Simulation summary

Calculations on tetragonal LiPN2 in I-42d, tetragonal with DFT-PBEsol yield an a of 4.527 Å, a unit cell dimension c of 7.257 Å, a mass density of 2.945 g cm⁻³, an avg. NN distance r_NN of 1.752 Å, a minimum distance from Li to its nearest neighbors of 2.081 Å and a maximum distance from Li to its first-shell neighbors of 2.081 Å. In experiments on LiPN2 (I-42d), a = 4.575, c = 7.118 Å (quoted from Schnick and Luecke).

Calculations on tetragonal zirconium niobium carbide (ZrNbC2) in P4/mmm, tetragonal with WC yield a density of states N(E) averaged over approximately E_F ± 0.4 eV of 0.303 states/eV per atom.

With DFT-PBEsol, we obtain for zinc-blende InP in F-43m, cubic (uniaxial strain ε = +2.4% along [110]) an average volume per atom of 25.6 Å³/atom. In experiments on unstrained InP (F-43m), the volume is 25.03 Å³/atom (diffraction).

With DFT-PBEsol, we obtain for orthorhombic HfGeO4 in Cmmm, orthorhombic an average volume per atom of 10.9 Å³/atom. Measurements on HfGeO4 (I41/a) find a volume of 10.34 Å³/atom (diffraction).